Simulation summary

## Be-Hf compound Be$_{2}$Hf (P6/mmm), As$_\text{Be}$ defect, substituted fraction x = 1/24
DFT (r2SCAN) results
a-axis length: 3.774 Å
cell length c: 3.189 Å
⟨d$_{NN}$⟩ (dopant site, 3-fold coordination): 2.253 Å
volume change per atom: 0.573 %

## Mo$_{2}$V$_{2}$S$_{7}$Se (P1), Bi$_\text{Mo}$ defect (next to 5 S and 1 Se), substituted fraction x = 1/4
r2SCAN+D3(BJ) results
a-axis length: 3.282 Å
lattice constant b: 5.673 Å
cell length c: 12.54 Å
⟨d$_{NN}$⟩ (dopant site, 6-fold coordination): 2.646 Å
volume change per atom: 5.795 %

## Y-Pt-Zn compound Y$_{3}$PtZn$_{2}$ (P$\bar{3}$m1)
DFT (r2SCAN) results
a-axis length: 4.974 Å
cell length c: 6.142 Å

## strontium bismuth phosphide (Sr$_{4}$BiP$_{2}$) (I$\bar{4}$2d)
DFT (r2SCAN) results
a-axis length: 9.627 Å
cell length c: 9.507 Å

## InGaPAs (P222$_{1}$)
DFT (r2SCAN) results
a-axis length: 5.767 Å
lattice constant b: 5.818 Å
cell length c: 5.762 Å

## Co-Ni compound CoNi (P$\bar{6}$m2)
DFT (PBEsol) results
a-axis length: 2.450 Å
cell length c: 3.990 Å
crystallographic density D$_{x}$: 9.421 g/cm³
nearest-neighbor distance averaged over all atoms: 2.445 Å
mean nearest-neighbour (NN) distance of nickel for a coordination number of 12: 2.447 Å

## Co-Pt-Ni compound Co$_{2}$PtNi$_{2}$, slab model of the (10$\bar{1}$1) surface, slab thickness of about 9 Å, surface indexed in the ordered cell
DFT (PBEsol) results
a-axis length: 2.566 Å
lattice constant b: 20.49 Å
nearest-neighbor distance averaged over all atoms: 2.403 Å
vertical height h between the lowest and highest atoms: 7.858 Å

## Ba2UCoO6 (Fm-3m), Nb substituting for U, 1 in 4
DFT (PBEsol) results
a-axis length: 8.212 Å
⟨d$_{NN}$⟩ (dopant site, 6-fold coordination): 2.003 Å
volume change per atom: -2.055 %

## Y-V-Al compound YV$_{2}$Al$_{4}$ (I4/mmm)
DFT (r2SCAN) results
a-axis length: 6.718 Å
cell length c: 5.180 Å

## Cr-Fe-Rh compound CrFe$_{4}$Rh (F$\bar{4}$3m)
DFT (PBEsol) results
remark: doubtful
a-axis length: 6.510 Å

## Ta-Mo compound Ta$_{5}$Mo$_{2}$, slab model of the (0001) surface, slab thickness ca. 13 Å, Miller indices {111} referred to the underlying cubic lattice
DFT (PBEsol) results
a-axis length: 4.584 Å
nearest-neighbor distance averaged over all atoms: 2.673 Å
vertical height h between the lowest and highest atoms: 11.58 Å

## Sr2Zn3Al4Si (P-4m2)
DFT (r2SCAN) results
a-axis length: 4.308 Å
cell length c: 11.01 Å

## Ca3RhIn3Ge2 (P-62m)
DFT (r2SCAN) results
a-axis length: 7.362 Å
cell length c: 4.367 Å
crystallographic density D$_{x}$: 5.774 g/cm³
nearest-neighbor distance averaged over all atoms: 2.902 Å
shortest nearest-neighbor distance: 2.823 Å

## strontium phosphide (SrP$_{4}$) (P$\bar{1}$), K$_\text{Sr}$ defect, substituted fraction x = 1/6
DFT (r2SCAN) results
a-axis length: 5.303 Å
lattice constant b: 6.165 Å
cell length c: 7.913 Å
⟨d$_{NN}$⟩ (dopant site, 6-fold coordination): 3.190 Å
volume change per atom: 0.586 %

## NbAs2 (C2/m), W substituting for Nb, 1 in 16
DFT (r2SCAN) results
a-axis length: 9.347 Å
lattice constant b: 3.423 Å
cell length c: 7.820 Å
⟨d$_{NN}$⟩ (dopant site, 11-fold coordination): 2.838 Å
volume change per atom: -0.428 %

## Ti-Nb compound Ti$_{3}$Nb$_{13}$ (Amm2)
DFT (r2SCAN) results
a-axis length: 6.591 Å
lattice constant b: 9.304 Å
cell length c: 9.313 Å

## TiMnPtAl (F-43m), Co substituting for Pt, 1 in 8
DFT (r2SCAN) results
a-axis length: 6.016 Å
⟨d$_{NN}$⟩ (dopant site, 8-fold coordination): 2.516 Å
volume change per atom: 0.101 %

## ZrGa2-type TiAl$_{2}$, Ru$_\text{Al}$ defect (site 1 of 3), 4.17% Ru doping
DFT (r2SCAN) results
a-axis length: 3.912 Å
lattice constant b: 12.03 Å
cell length c: 3.984 Å
⟨d$_{NN}$⟩ (dopant site, 12-fold coordination): 2.753 Å
volume change per atom: -0.583 %

## palladium nickel germanide (PdNi$_{7}$Ge$_{4}$) (Pm)
DFT (r2SCAN) results
a-axis length: 5.158 Å
lattice constant b: 3.815 Å
cell length c: 7.337 Å

## cinnabar (HgS)
r2SCAN+rVV10 results
a-axis length: 4.160 Å
cell length c: 9.535 Å
expt.: a = 4.142, c = 9.49 Å (cinnabar)

## La$_{2}$Rh$_{4}$Ge$_{3}$Si (P$\bar{4}$m2)
DFT (r2SCAN) results
a-axis length: 4.268 Å
cell length c: 10.08 Å

## NiAg8 (I4/mmm)
DFT (r2SCAN) results
a-axis length: 8.612 Å
cell length c: 4.000 Å

## Ag-Cu-Ni-Sn compound AgCuNiSn (Ama2)
DFT (r2SCAN) results
a-axis length: 4.358 Å
lattice constant b: 8.951 Å
cell length c: 6.174 Å
crystallographic density D$_{x}$: 9.620 g/cm³
nearest-neighbor distance averaged over all atoms: 2.593 Å
shortest nearest-neighbor distance: 2.576 Å

## lithium lutetium bromide (Li$_{3}$LuBr$_{6}$) (C2)
DFT (r2SCAN) results
a-axis length: 6.854 Å
lattice constant b: 11.80 Å
cell length c: 6.844 Å

## Zr2TiS2Se4 (P3m1)
r2SCAN+D3(BJ) results
a-axis length: 3.672 Å
cell length c: 18.03 Å

## Mg-In-Ga compound Mg$_{5}$In$_{2}$Ga (C2/m)
DFT (r2SCAN) results
a-axis length: 6.325 Å
lattice constant b: 6.325 Å
cell length c: 9.136 Å

## Zn$_{2}$PAt (I$\bar{4}$2d)
hybrid DFT (HSE06) results
a-axis length: 6.082 Å
cell length c: 11.74 Å
crystallographic density D$_{x}$: 5.686 g/cm³
nearest-neighbor distance averaged over all atoms: 2.477 Å
shortest nearest-neighbor distance: 2.306 Å

## Al$_{4}$P$_{2}$AsSb (Amm2)
DFT (r2SCAN) results
a-axis length: 4.029 Å
lattice constant b: 8.066 Å
cell length c: 11.41 Å

## TlSbO$_{3}$ (R$\bar{3}$)
DFT (r2SCAN) results
a-axis length: 5.331 Å
cell length c: 22.30 Å
expt.: a = 5.315, c = 21.514 Å (powder, X-ray diffraction)

## CoPd4Ni3 (P3m1)
DFT (PBEsol) results
a-axis length: 2.632 Å
cell length c: 16.93 Å
crystallographic density D$_{x}$: 10.80 g/cm³
nearest-neighbor distance averaged over all atoms: 2.518 Å
shortest nearest-neighbor distance: 2.424 Å

## Ag$_{2}$ZnSnS$_{2}$Te$_{2}$ (Fmm2), Pb$_\text{Sn}$ defect, substituted fraction x = 1/4
DFT (r2SCAN) results
a-axis length: 7.996 Å
lattice constant b: 8.675 Å
cell length c: 12.62 Å
⟨d$_{NN}$⟩ (dopant site, 4-fold coordination): 2.837 Å
volume change per atom: 0.288 %

## molybdenum platinum carbide (Mo$_{2}$PtC) (P$\bar{3}$m1), N$_\text{C}$ defect, substituted fraction x = 1/9
DFT (r2SCAN) results
a-axis length: 2.902 Å
cell length c: 7.080 Å
⟨d$_{NN}$⟩ (dopant site, 6-fold coordination): 2.124 Å
volume change per atom: -0.281 %